Calculated properties

Experiment gives GeTe0.5Se0.5 (alloy, R3m) a bulk modulus of 43 GPa (synchrotron powder XRD in a diamond anvil cell). At the r2SCAN+rVV10 level, ordered GeTe0.5Se0.5 in R3m shows a bulk modulus of 31 GPa. According to DFT (r2SCAN), intermetallic Y2HfIr2In3 in Amm2 (remark: metallic, and in good metals electrons carry most of the heat) has a B/G of 2.42, a longitudinal speed of sound of 3.90 km s⁻¹, a transverse wave speed cT of 2.01 km s⁻¹, a mean acoustic wave velocity of 2.25 km s⁻¹, a Debye temperature TD of 240 K and a minimal lattice thermal conductivity (k_min) of 0.56 W m⁻¹ K⁻¹. At the DFT (r2SCAN) level, lanthanum iron indium germanide (La3FeIn3Ge2) in P-62m shows a nearest-neighbour bond length d(Fe–In) of 2.86 angstrom, a nearest-neighbour bond length d(In–Ge) of 2.97 angstrom and a nearest-neighbour bond length d(La–Fe) of 3.07 angstrom. At the r2SCAN+rVV10 level, AlSeI in Pca21 shows an in-plane conduction-band effective mass of 0.73 mₑ, an electron DOS effective mass of 4.2 mₑ, a CB effective density of states at 300 K of 2.1e+20 per cm³, a spacing of the two lowest CBs of 0.00 eV, a hole effective mass mp* of 2.7 mₑ and a hole mass mh along the layers of 2.2 mₑ. According to DFT (r2SCAN), europium rhodium germanide (EuRhGe3) in I4mm has a DOS at the Fermi level of 0.48 per eV per atom. Experimentally, YTe (Fm-3m) has a band gap of 0 eV (a metal, no gap). According to hybrid DFT (HSE06), yttrium telluride (YTe) in P63/mmc has a calculated band gap of 0.00 eV. According to DFT (r2SCAN), intermetallic Ba5InGa2 in I4/mcm has a magnetic moment at the In site of -0.27 Bohr magnetons and a magnetic moment at the Ga site of 0.03 Bohr magnetons. At the DFT (r2SCAN) level, intermetallic BaIn2Sn2 in I4/mmm shows a N_5d(EF) of Ba in states/(eV·Ba atom) of 0.43, a N_5s(EF) of In in states/(eV·In atom) of 0.11, a N_5p(EF) of In in states/(eV·In atom) of 0.23, a N_5s(EF) of Sn in states/(eV·Sn atom) of 0.084 and a N_5p(EF) of Sn in states/(eV·Sn atom) of 0.41. At the DFT (r2SCAN) level, intermetallic La2AgGa10 in I4/mmm shows a hyperbolic bandwidth of 0.00 eV and a mean imaginary dielectric constant ε₂ due to interband transitions at wavelengths of 800 to 2500 nm of 44. At the DFT (r2SCAN) level, CuSe2O5 in Pbcn shows an electron DOS effective mass of 13 mₑ, a CB effective density of states at 300 K of 1.2e+21 per cm³, an energy offset of the next same-spin conduction band of 0.00 eV, a hole effective mass mp* of 8.8 mₑ, a valence band DOS mass of 11 mₑ and an effective density of states in the valence band at 300 K of 9.7e+20 per cm³. According to DFT (r2SCAN), yttrium platinum boride (YPt2B) in P6222 has a mean Bader atomic volume of yttrium of 14.0 Å^3, a mean Bader atomic volume of platinum of 22.0 Å^3 and a mean Bader atomic volume of boron of 7.1 Å^3. According to r2SCAN+rVV10, potassium lithium uranium selenide (KLiUSe3) in Cmcm has a magnetic moment at the U site of 2.04 Bohr magnetons.